Computed values

[PBEsol] C40 chromium disilicide, -3.6% uniaxial strain along [0001]: lowest optical phonon at the zone centre (negative if imaginary) = 203.6 cm⁻¹, mean lattice thermal conductivity at 300 K = 25.92 W/(m K), lattice thermal conductivity across the c axis at 300 K = 20.54 W/(m K), lattice thermal conductivity along the c axis at 300 K = 36.68 W/(m K), mean lattice thermal conductivity at 300 K with a single isotope of each element = 27.09 W/(m K); vs experimental value: unstrained CrSi2 (P6222): thermal conductivity = 10.6 W/(m K) (293 K), thermal conductivity = 10.5 W/(m K) (single crystal, in the basal plane, 300 K, less the electrons' part), thermal conductivity = 14.5 W/(m K) (single crystal, along c, 300 K, less the electrons' part)
[r2SCAN] ordered Hg0.5Zn0.5SnSb2 (No. 82), +4.5% shear strain between [110] and [001]: lowest optical phonon at the zone centre (negative if imaginary) = 32.91 cm⁻¹
[CHGNet 0.3.0 (machine-learned potential)] Zr2Se (No. 194): lowest optical phonon at the zone centre (negative if imaginary) = 28.24 cm⁻¹
[MACE-MPA-0 (machine-learned potential)] Li2ScO6Cl (R-3): lowest optical phonon at the zone centre (negative if imaginary) = -185.4 cm⁻¹
[r2SCAN] Sr4Sb2O (No. 107), +2% uniaxial strain along [001], other dimensions held: lowest optical phonon at the zone centre (negative if imaginary) = 67.93 cm⁻¹, mean electronic relative permittivity = 7.127, long-wavelength refractive index (mean over directions) = 2.670
[MACE-MPA-0 (machine-learned potential)] Y2AgSi (No. 38): lowest optical phonon at the zone centre (negative if imaginary) = 97.10 cm⁻¹
[PBEsol+D4] zinc blende aluminium arsenide (No. 216), -2% biaxial strain in the (111) plane: lowest optical phonon at the zone centre (negative if imaginary) = 369.7 cm⁻¹, mean electronic relative permittivity = 9.317, long-wavelength refractive index (mean over directions) = 3.052, birefringence (extraordinary less ordinary index) = 0.040; vs experimental value: unstrained AlAs (F-43m): refractive index = 3.11 (at 633 nm); unstrained AlAs (zincblende, F-43m): electronic permittivity = 8.18
[PBEsol] FrRbAg2Te2 (P-3m1), +1.12% shear strain between [11-20] and [1-100]: lowest optical phonon at the zone centre (negative if imaginary) = 34.44 cm⁻¹
[rVV10] As2OS2 (No. 129): lowest optical phonon at the zone centre (negative if imaginary) = -237.7 cm⁻¹
[SOGGA] ZnIn2SiN4 (No. 121), on the lattice of ZnIn2GeN4: lowest optical phonon at the zone centre (negative if imaginary) = 136.0 cm⁻¹
[r2SCAN] KAlSeTe (No. 24): lowest optical phonon at the zone centre (negative if imaginary) = 43.58 cm⁻¹, mean electronic relative permittivity = 4.625, long-wavelength refractive index (mean over directions) = 2.151
[PBEsol] NaSrSb (No. 216), on the lattice of NaSrAs: lowest optical phonon at the zone centre (negative if imaginary) = 163.9 cm⁻¹
[PET-OMat-S (machine-learned potential)] MgAuIn (F-43m): lowest optical phonon at the zone centre (negative if imaginary) = 106.7 cm⁻¹
[PBEsol] LuCuSi (P63mc), +3% biaxial strain in the (0001) plane: lowest optical phonon at the zone centre (negative if imaginary) = 99.70 cm⁻¹
[Stillinger-Weber (force field)] ordered Cd0.25Zn0.75Se0.75Te0.25 (No. 25), -1.2% uniaxial strain along [010]: lowest optical phonon at the zone centre (negative if imaginary) = 62.65 cm⁻¹
[r2SCAN] CuZn2GaTe4 (I-42m): lowest optical phonon at the zone centre (negative if imaginary) = 58.41 cm⁻¹, mean lattice thermal conductivity at 300 K = 12.37 W/(m K), lattice thermal conductivity across the c axis at 300 K = 12.31 W/(m K), lattice thermal conductivity along the c axis at 300 K = 12.49 W/(m K), mean lattice thermal conductivity at 300 K with a single isotope of each element = 12.71 W/(m K)